Simulation summary

When AuPd4 (C2/m) is calculated with EAM (force field) (remark: without LO-TO splitting), the top optical phonon is 202 cm-1.
When AlGa4InP4Sb2 (P1) is calculated with DFT-PBEsol (remark: doubtful: it relaxed to a cell whose proportions differ from the given one's by over 8%), the volume is 24 Å³/atom.
When Al4N3P (Pm) (+3% biaxial strain in the (001) plane) is calculated with DFT-HSE06, the lowest optical phonon at the zone centre (negative if imaginary) is 175.0 cm⁻¹.
We ran DFT-HSE06 on Ag2Au2La (Immm) and found that its volume is 22 Å³/atom.
We ran DFT-r2SCAN on Hf2As2Se (P-3m1) and found that its density is 8.545 g/cm³, its mean distance to the nearest neighbour is 2.699 Å, its lattice constant a is 4.225 Å, its lattice constant c is 7.363 Å and its mean distance from the As site to its 4 nearest neighbours is 2.653 Å.
When LiNa3O6Sn2 (P1) is calculated with DFT-PBEsol, the static permittivity is 7.
We ran PET-OMAD-S (machine-learned potential) on Al5N2P3 (R3m) (-1.6% uniaxial strain parallel to [11-20]) and found that its volume is 16 Å³/atom.
When PdCu (P4/mmm) (on the lattice of AuCu) is calculated with AM05, the density of states within about 0.2 eV of the Fermi level is 0.666 states/eV per atom and the mean Fermi velocity is 4.755 10⁵ m/s.
When SnSi3 (R-3m) (+3% biaxial strain in the (0001) plane) is calculated with GFN1-xTB (tight binding), the volume is 25 Å³/atom.
We ran revTPSS on BaSr3Cl8 (Pm-3m) and found that its calculated band gap is 5.6 eV.
We ran DFT (LDA) on CoF6Sn (R-3) (remark: doubtful: it relaxed to a cell whose proportions differ from the given one's by over 8%) and found that its volume is 12 Å³/atom. In the lab, CoF6Sn (R-3) shows a volume of 13.65 Å³/atom (diffraction).
We ran SevenNet-l3i5 (machine-learned potential) on AlIn4N5 (Imm2) (-1.2% uniaxial strain parallel to [010]) and found that its energy relative to the unstrained cell is 1.036 meV/atom and its uniaxial stress, positive in tension is -1.859 GPa.
When AuBaNaSeTe (P2) (uniaxial [010] strain of -2.4%, laterally clamped) is calculated with DFT-HSE06, the calculated band gap is 2.7 eV.
When Sr4PtAu (P4/mmm) is calculated with HISS, the calculated band gap is 0.0 eV.
When cubic SZn (shear strain of +6.75% between the [110] and [001] directions) is calculated with Stillinger-Weber (force field), the energy relative to the unstrained cell is 7.853 meV/atom and the shear stress is 2.141 GPa.
When SnS2 (Fd-3m) is calculated with SCAN (remark: doubtful: it includes the strain energy of another functional's geometry), the energy of formation is -0.5 eV/atom. Experimentally, SnS2 (berndtite, P-3m1) has a formation enthalpy of -149.8 kJ/mol (298 K).
We ran DFT-PBEsol on Pd4Te (P-421c) and found that its density of states within about 0.4 eV of the Fermi level is 0.456 states/eV per atom, its shear modulus (Hill average) is 30.90 GPa, its Young's modulus (Hill average) is 86.98 GPa, its elastic constant C11 is 199.3 GPa, its elastic constant C12 is 130.3 GPa and its elastic constant C13 is 147.1 GPa.
We ran DFT-r2SCAN on MgNOSc (Pmma) and found that its mean electron mass is 0.73 m_e.
We ran DFT-r2SCAN on NaO (P63/mmc) (at 4.5 GPa) and found that its static permittivity is 5.
We ran DFT-PBEsol on CsCl-type RuSi and found that its volume is 12 Å³/atom.
We ran Hartree-Fock on Au2Bi2Cs3K (Pm) and found that its volume is 50 Å³/atom.
We ran rVV10 on Hf3Se2 (I4/mmm) (+1% uniaxial strain along [110]) and found that its lowest optical phonon at the zone centre (negative if imaginary) is 68.63 cm⁻¹.
We ran GW (G₀W₀@LDA) on 1T-HfS2 (-1.5% uniaxial strain parallel to [11-20]) and found that its calculated band gap is 2.0 eV. When unstrained HfS2 (P-3m1) is measured, the band gap is 1.96 eV.
We ran DFT-HSE06 on CoGaMn (I4mm) and found that its calculated band gap is 0.0 eV.